First-principles data

Compound	Symmetry	System	Theory	Remark	Result	experiment
Cs3NaS	Pm-3m, cubic	-	DFT-r2SCAN	-	calculated minimum vertical band gap 0.790 eV	-
AgPtSb	F-43m, cubic	-	DFT-r2SCAN	-	average volume per atom 21.0 Å3/atom	-
H6PdSr	R-3m, rhombohedral	uniaxially strained by -2.25% along [0001], zero transverse strain	MACE-MPA-0 (machine-learned potential)	-	E(ε) − E(0) 0.916 meV atom⁻¹; axial stress under uniaxial loading (tensile positive) -1.276 GPa	-
Ba2O6RuZn	Fm-3m, cubic	[111] axis strained uniaxially by +1%	PBEsol+SOC	not the ground state	calculated energy gap 0.00 eV	-
AlCu2Mn Heusler alloy	Fm-3m, cubic	-	HISS	without LO-TO splitting	highest-frequency Γ mode without LO–TO splitting 260 cm-1	-
Ag2Se2SiTe	Cmc2_1, orthorhombic	-	DFT-PBEsol	-	calculated energy gap 0.57 eV	-
NiAu2Ag	Cm	-	DFT-PBEsol	-	formation energy per atom 0.11 eV atom⁻¹	-
MgBe3Te4	P-43m	-	DFT-r2SCAN	-	calculated energy gap 2.53 eV	-
AuPdSi2Sr	F222, orthorhombic	-	DFT (LDA)	-	average DOS within approximately ±0.4 eV of the Fermi level 0.443 states/eV per atom	-
AlGaIn3N5	Cm, monoclinic	-	PBE0	-	calculated minimum vertical band gap 2.167 eV	-
iron disilicide	P4/mmm, tetragonal	-	vdW-DF3-opt1	-	average volume per atom 12.3 Å3/atom	volume 12.88 Å³/atom (diffraction)
CdMgS4Zn2	I-4, tetragonal	-	DFT-PBEsol	-	average ε_∞ 5.587; orientationally averaged refractive index in the long-wavelength limit 2.364; refractive index difference n_e − n_o -0.009	-
BiF6Sb	Amm2, orthorhombic	-	PET-MAD-S 1.6 (machine-learned potential)	-	formation energy per atom -2.50 eV atom⁻¹	-
AgAuInPd	Pmmm, orthorhombic	-	DFT-r2SCAN	doubtful: two programs disagree under PBEsol	a 3.913 angstrom; lattice constant b 4.147 angstrom	-
GeK4Se2SnTe2	Pm, monoclinic	-	BEEF-vdW	-	CBM effective mass 0.39 mₑ	-
AsCd3ClI2	Pm, monoclinic	lattice parameters set to Cd3SbClI2 values	DFT-PBEsol	without LO-TO splitting	highest-frequency Γ mode without LO–TO splitting 212 cm-1	-